{"compound": "Al₂CoMo", "space_group": "P4/mmm", "method": "MACE-MPA-0 (machine-learned potential)", "volume [Å³ per atom]": 13.3}
{"compound": "CSi₃O₈", "space_group": "R3m", "method": "DFT-PBEsol", "volume [Å³ per atom]": 15.2}
{"compound": "ReTaS₂Se₂", "space_group": "P3m1", "method": "PBE+D3(BJ)", "volume [Å³ per atom]": 19.0}
{"compound": "ordered GeSe₀.₈Te₀.₂", "space_group": "C2/m", "system": "pressurized to 1 GPa", "method": "DFT-PBEsol", "volume [Å³ per atom]": 21.9}
{"compound": "c-hafnium(IV) oxide", "method": "DFT-PBE", "remark": "doubtful", "volume [Å³ per atom]": 11.0, "experiment": "volume 11.15 Å³/atom (diffraction)"}
{"compound": "CrN", "space_group": "P-6m2", "method": "TPSS", "volume [Å³ per atom]": 8.0, "experiment": "CrN (Fm-3m): volume 8.92 Å³/atom (diffraction)"}
{"compound": "Ru₉MoNb₂", "space_group": "P4/mmm", "system": "pressurized to 4 GPa", "method": "DFT-PBEsol", "volume [Å³ per atom]": 14.1}
{"compound": "ZrSn3C4", "space_group": "P-43m", "method": "SevenNet-0 (machine-learned potential)", "volume [Å³ per atom]": 16.5}
{"compound": "Sn₂CuPd", "space_group": "P3m1", "method": "MACE-MPA-0 (machine-learned potential)", "volume [Å³ per atom]": 20.1}
{"compound": "cubic perovskite strontium hafnium oxide", "system": "+1.6% uniaxial deformation along [110]", "method": "SevenNet-0 (machine-learned potential)", "volume [Å³ per atom]": 14.3}
{"compound": "WMoO6", "space_group": "P21", "method": "DFT-r2SCAN", "volume [Å³ per atom]": 13.7}
{"compound": "ordered Hf₀.₂₅Ti₀.₇₅O₂", "space_group": "C222", "system": "+1.2% uniaxial deformation along [010]", "method": "PET-OMAD-S (machine-learned potential)", "volume [Å³ per atom]": 12.0}
{"compound": "beta-tin elemental silicon", "space_group": "I4₁/amd", "method": "DFT (LDA)", "volume [Å³ per atom]": 14.9, "experiment": "Si (Fd-3m): volume 20.02 Å³/atom (diffraction)"}
{"compound": "delafossite AgScO₂", "method": "MACE-MPA-0 (machine-learned potential)", "volume [Å³ per atom]": 14.3}
{"compound": "AlB₅N₆", "space_group": "P6̄2m", "system": "biaxially strained by +1.5% in the (0001) plane", "method": "GFN1-xTB (tight binding)", "volume [Å³ per atom]": 10.6}
{"compound": "Sn₅CdO₆", "space_group": "Cm", "method": "MACE-MPA-0+D3(BJ) (machine-learned potential)", "volume [Å³ per atom]": 18.0}
{"compound": "CuPt-ordered In₀.₅Al₀.₅P", "space_group": "R3m", "method": "SCAN", "volume [Å³ per atom]": 22.8}
{"compound": "Ba2SO", "space_group": "P4/mmm", "method": "SevenNet-0 (machine-learned potential)", "volume [Å³ per atom]": 28.2}
{"compound": "NiPtFe₂", "space_group": "Pmmm", "method": "EAM (force field)", "volume [Å³ per atom]": 11.8}
{"compound": "Sn₃PO₄F₃", "space_group": "R3", "system": "biaxially strained by -1% in the (0001) plane", "method": "DFT-PBE", "volume [Å³ per atom]": 18.5, "experiment": "unstrained Sn3PO4F3 (R3): volume 17.34 Å³/atom (diffraction)"}
{"compound": "CuTi", "space_group": "P6̄m2", "method": "AM05", "volume [Å³ per atom]": 13.7, "experiment": "CuTi (P4/mmm): volume 14.08 Å³/atom (diffraction)"}
{"compound": "CsW2O6", "space_group": "Fd-3m", "system": "+2% biaxial strain in the (001) plane", "method": "PET-OMat-S (machine-learned potential)", "volume [Å³ per atom]": 16.6}
{"compound": "MoSiC₂", "space_group": "P6₃mc", "system": "pressurized to 6 GPa", "method": "DFT-PBE", "volume [Å³ per atom]": 11.4}
{"compound": "SnPbS₂", "space_group": "P1̄", "method": "DFT (LDA)", "volume [Å³ per atom]": 23.6}